Calculated properties

half-Heusler HfPdSn; r2SCAN; volume: 21.0 Å³/atom [measured: volume = 20.83 Å³/atom (diffraction)]
Li2ZrF6 in P-31m, -1% biaxial strain in the (0001) plane; SCAN (remark: doubtful); CBM effective mass: 4.56 mₑ
ZrTiSn2S8, sheet, biaxially strained in plane by +1.5%; r2SCAN; conduction band minimum below the vacuum level: 5.83 eV
GaAlN2 in R3m, rhombohedral; PBEsol; lowest zone-center optical phonon frequency (negative if imaginary): 175.4 cm^-1
ZnAl2GeO6 in P-6m2; r2SCAN; volumetric mass density: 4.604 g/cm^3; average nearest-neighbor distance: 1.846 Å; lattice parameter a: 3.125 Å; c-axis lattice parameter: 12.28 Å; mean distance between the aluminum site and the 6 closest atoms: 2.038 Å
Y3ScO6 in R3, rhombohedral; optB88-vdW; calculated band gap Eg: 4.65 eV
KYTi2O6 in P4/mmm; LDA (remark: doubtful); CBM effective mass: 0.55 mₑ
Hf3Zr2S3Se7 in P3m1, +0.75% biaxial strain in the (0001) plane; r²SCAN+D3(BJ); ΔE vs. the undeformed cell: 1.271 meV/atom; mean in-plane normal stress in the tension-positive convention: 1.104 GPa
AlB7P8 in Fmm2, orthorhombic; GFN1-xTB (tight binding) (remark: doubtful); CBM effective mass: 0.67 mₑ
AgCuAu in I4mm, at 16 GPa; PBEsol+D3(BJ); volume: 13.4 Å³/atom
MgZn2S3 in P3m1, trigonal; PBE; harmonic mean of the directional hole effective masses: 0.542 mₑ
GaAlAs2 in P3m1, trigonal, at p = 1.5 GPa; PBE0@PBE; calculated smallest direct gap: 2.361 eV
Co6Cu in R-3m, rhombohedral; r²SCAN+rVV10; mean density of states in a window of roughly ±0.2 eV centred on EF: 0.653 states/eV per atom; spin polarisation in the vicinity of the Fermi level: -61.24 %; largest on-site spin moment: 1.923 Bohr magnetons
TaNbCN in P3m1; PBE; mean density of states in a window of roughly ±0.2 eV centred on EF: 0.603 states/eV per atom
Cd2AsCl in P3m1, trigonal, at p = 6 GPa; PET-OMat-S (machine-learned potential) (remark: without LO-TO splitting); top zone-centre optical mode: 229 cm^-1
TiGeSi in C2/c, monoclinic, biaxially strained by -0.8% in the (001) plane; BLYP; volume: 16.1 Å³/atom
YSc2GaN4 in C2/m; PBE; calculated smallest direct gap: 1.159 eV
Ga2TeS in Fmmm; PET-OMAD-S (machine-learned potential); enthalpy of formation: -0.32 eV/atom
Mg in C2/m; PBEsol; G_VRH: 20.36 GPa; Young's modulus (Voigt–Reuss–Hill average): 51.75 GPa; total energy with respect to the P63/mmc structure: -7.14 meV/atom; isotropic Poisson ratio (VRH): 0.271; longitudinal wave speed cL in a polycrystal: 6.017 km s⁻¹; transverse wave speed cT in a polycrystalline solid: 3.372 km s⁻¹ [measured: Mg (P63/mmc): Young's modulus = 44 GPa (tensile), Poisson's ratio = 0.29 (>99% pure), longitudinal speed of sound = 5790 m/s (ultrasonic), transverse speed of sound = 3050 m/s (298 K, annealed); Mg (hcp, P63/mmc): shear modulus = 16.6 GPa]
O3-sodium cobalt oxide in R-3m, rhombohedral; PBEsol; elastic stiffness coefficient c33: 227.4 GPa; elastic stiffness coefficient c44: 76.67 GPa
InGa3Al2P6 in P-4m2, tetragonal, biaxially strained by -2% in the (110) plane; PBEsol (remark: doubtful); mean clamped-ion dielectric constant: 9.944; n_avg (long-wavelength limit, mean over directions): 3.153
MgCuO2 in P4/mmm, tetragonal; PBE+D3(BJ) (remark: without LO-TO splitting); top zone-centre optical mode: 717 cm^-1
W3MoSe4Te4 in Pmm2, orthorhombic, -2% uniaxial strain parallel to [001]; PET-OMat-S+D3(BJ) (machine-learned potential); volume: 22.2 Å³/atom
ScN in Fm-3m, at 9 GPa; revPBE; Fermi-level density of states: 0.016 states/eV per atom
BaSrZnO3 in Imm2, orthorhombic; PBE (remark: doubtful); harmonic mean of the directional hole effective masses: 1.570 mₑ
GeSi5N8 in Pm, monoclinic, -1.5% uniaxial strain parallel to [010]; PBE; longest Si–X distance (X = first-shell neighbor): 1.765 Å; average strain perpendicular to the loading direction: 0.280 %
TiSiO4 in C2, +1.5% biaxial strain in the (100) plane; MACE-MPA-0 (machine-learned potential); volume: 19.0 Å³/atom
KCuMnF6 in P-1, triclinic; r2SCAN; largest on-site spin moment: 3.700 Bohr magnetons
W4Se5Te3 in P3m1, trigonal, -0.75% uniaxial strain parallel to [1-100]; PBE+D3(BJ) (remark: doubtful: the gap is so narrow that the bands may be inverted); CBM effective mass: 0.48 mₑ
ScBiO2S in I4mm, on the lattice of ScBiO2Se; MACE-MPA-0 (machine-learned potential); lowest zone-center optical phonon frequency (negative if imaginary): -74.03 cm^-1
CuSbTe2 in R3m, at 4 GPa; PBE; volumetric mass density: 7.467 g/cm^3; average nearest-neighbor distance: 2.778 Å; shortest Cu–X distance (X in the first shell): 2.653 Å; longest Cu–X distance (X = first-shell neighbor): 2.786 Å; volume change: -24.84 %
GeZr2TiO8 in P-4m2, tetragonal, at the lattice parameters of HfZr2TiO8; PBE; calculated band gap Eg: 0.88 eV